Compound, Space group, System, measured, Functional, Remark, Result
Zr6Ru2PtSi6, "Immm, No. 71", -, -, PBEsol, -, density of electronic states g(E) within roughly 0.4 eV on either side of the Fermi level 0.598 states/eV per atom; formation energy referenced to the Immm phases of Zr2RuSi2 and Zr2PtSi2 4.179 meV atom⁻¹
ZrOTe, "P4/nmm, No. 129", "free-standing 2D crystal, 1-layer slab", -, r2SCAN+D3(BJ), -, cleavage energy 0.4 J m⁻²
Sc2Ni2BiSb, R3m, -, -, PBEsol, -, calculated maximum bandgap in the neighbourhood of the Fermi energy 0.201 eV; calculated E_LUMO − E_HOMO 0.201 eV
SrCaPt6Ga4, "P6/mmm, No. 191", -, -, HSE06, doubtful, density of electronic states g(E) within roughly 0.4 eV on either side of the Fermi level 0.185 states/eV per atom
Y2Cu2O5, "C2/m, No. 12", -, "Y2Cu2O5 (Pna21): formation enthalpy -2210 kJ/mol (powder, 298.15 K)", r2SCAN, -, heat of formation -2.4 eV atom⁻¹
Ta6WC7, "C2/m, No. 12", -, -, r2SCAN, -, heat of formation -0.6 eV atom⁻¹
(001)-oriented UPb2TeO8 surface, "P21/c, No. 14", thickness t = 11.9 Å, -, HISS, -, E_vac − E_CBM 2.6 eV
zinc(II) sulfide, "Cm, No. 8", "zinc-site selenium (site 2 of 5), 1 out of 15", -, r2SCAN+rVV10, -, energy of substitution 4.0 eV
(10-10)-oriented UIrAl surface, "P-62m, No. 189", thickness t = 5.9 Å, -, PBEsol, -, surface energy σ 2.0 J m⁻²
Cd4SSe3, "C2/m, No. 12", -, -, PBEsol, doubtful: it relaxed to a cell whose proportions differ from the given one's by over 8%, density of electronic states g(E) within roughly 0.4 eV on either side of the Fermi level 0.295 states/eV per atom
Ir4Pd5, "I4/mmm, No. 139", -, -, r2SCAN, -, calculated density 16.56 g/cc; average nearest-neighbor distance 2.710 angstrom; a 8.207 angstrom; lattice constant c 3.874 angstrom; average distance from Pd to its 12 nearest neighbors 2.741 angstrom
FeMn2CoNi8, P-31m, -, -, r2SCAN, -, bulk elastic modulus 187 GPa